Task: estimate the SevenNet-0 (machine-learned potential) result for Al2CuPtRu2 (P4mm) (remark: not the ground state; without LO-TO splitting).
Answer: highest Γ-point phonon frequency 358 cm^-1

Q: What does DFT (PBEsol) give for rutile TiO2 (under uniaxial strain of +2% in the [100] direction) (remark: without LO-TO splitting)?
A: The highest Γ-point phonon frequency is 787 cm^-1.
As measured, unstrained TiO2 (P42/mnm) has a highest zone-centre phonon of 828 cm⁻¹ (300 K, polarised Raman).

Q: What does MACE-MPA-0 (machine-learned potential) give for VO2 (P42/mnm) (with the lattice vectors of SnO2) (remark: without LO-TO splitting)?
A: The highest Γ-point phonon frequency is 486 cm^-1.
In experiments on unstrained VO2 (low-temperature phase, P21/c), the highest zone-centre phonon is 710 cm⁻¹ (infrared-active, E perpendicular to a_m, infrared spectroscopy).

Task: estimate the Tersoff (force field) result for GeSi5 (P2/m) (remark: without LO-TO splitting).
Answer: highest Γ-point phonon frequency 530 cm^-1

Q: What does DFT (r2SCAN) give for GaIn3N3As (P3m1) (remark: without LO-TO splitting)?
A: The highest Γ-point phonon frequency is 553 cm^-1.

Task: estimate the rigid-ion Morse (force field) result for ordered Ge0.5Si0.5O2 (Cmmm) (under uniaxial strain of +2.4% in the [001] direction) (remark: without LO-TO splitting).
Answer: highest Γ-point phonon frequency 995 cm^-1

Task: estimate the DFT (PBEsol) result for PbMgO2 (P4/nmm) (under uniaxial strain of +0.8% in the [001] direction) (remark: without LO-TO splitting).
Answer: highest Γ-point phonon frequency 644 cm^-1

Task: estimate the DFT-LDA result for a two-dimensional (2D) nanosheet of PtS2 (remark: without LO-TO splitting).
Answer: highest Γ-point phonon frequency 342 cm^-1

Task: estimate the PET-MAD-S 1.6 (machine-learned potential) result for Cd2PbF6 (I4/mmm) (remark: without LO-TO splitting).
Answer: highest Γ-point phonon frequency 382 cm^-1

Task: estimate the PET-OMat-S (machine-learned potential) result for RuNiCuAl3 (P4mm) (remark: without LO-TO splitting).
Answer: highest Γ-point phonon frequency 383 cm^-1

Q: What does DFT (PBEsol) give for NbN (Fm-3m) (remark: without LO-TO splitting)?
A: The highest Γ-point phonon frequency is 406 cm^-1.

Task: estimate the vdW-DF2 result for Ga2PtLi (Fm-3m) (remark: without LO-TO splitting).
Answer: highest Γ-point phonon frequency 244 cm^-1

Q: What does DFT (PBE) give for BaCa2PbSe (P4/mmm) (remark: without LO-TO splitting)?
A: The highest Γ-point phonon frequency is 271 cm^-1.

Q: What does DFT (r2SCAN) give for AlCu (Pmmn) (+3.6% biaxial strain in the (010) plane, other dimensions held) (remark: without LO-TO splitting)?
A: The highest Γ-point phonon frequency is 311 cm^-1.

Q: What does DFT (PBEsol) give for BaH2 (Pnma) (remark: without LO-TO splitting)?
A: The highest Γ-point phonon frequency is 968 cm^-1.

Task: estimate the GFN1-xTB (tight binding) result for Ge (remark: without LO-TO splitting).
Answer: highest Γ-point phonon frequency 228 cm^-1
Experimentally, it has a highest zone-centre phonon of 300.7 cm⁻¹ (diamond, single crystal, 298 K, Raman scattering).